| formula | symmetry | system | functional | remark | result | lab value |
|---|---|---|---|---|---|---|
| ordered Cd0.5Hg0.5Se0.25S0.25Te0.5 | No. 25 | under biaxial strain of -2.25% in the (010) plane | PBEsol | - | lattice constant a 4.317 Å; lattice constant b 9.061 Å; lattice constant c 6.067 Å; density 6.942 g/cm³; mean distance to the nearest neighbour 2.623 Å; shortest distance from Se to its first shell of neighbours 2.622 Å | - |
| ordered Sn1.5Ge1.5As4 | No. 146 | -2% [0001] uniaxial strain | PBE | without LO-TO splitting | top optical phonon 244 cm-1 | - |
| Li8TiGeO8 | Amm2 | on the lattice of Li8SiGeO8 | r²SCAN | - | calculated smallest direct gap 5.260 eV | - |
| AgPtMo3W3 | No. 47 | - | EAM (force field) | - | volume 17.1 Å³/atom | - |
| FeAsS | No. 14 | under biaxial strain of +2% in the (100) plane | PET-MAD-S 1.6 (machine-learned potential) | - | volume 14.7 Å³/atom | unstrained FeAsS (P21/c): volume 14.62 Å³/atom (diffraction) |
| V6ZrN7 | No. 148 | - | rev-vdW-DF2 | - | density of states within about 0.4 eV of the Fermi level 0.717 states/eV per atom | - |
| ordered Al0.75In0.25N | No. 8 | +1.5% [010] uniaxial strain | GW (G0W0@PBEsol) | - | calculated band gap 3.63 eV | - |
| SnZnPAs | No. 25 | - | MACE-MPA-0 (machine-learned potential) | - | energy of formation -0.19 eV/atom | - |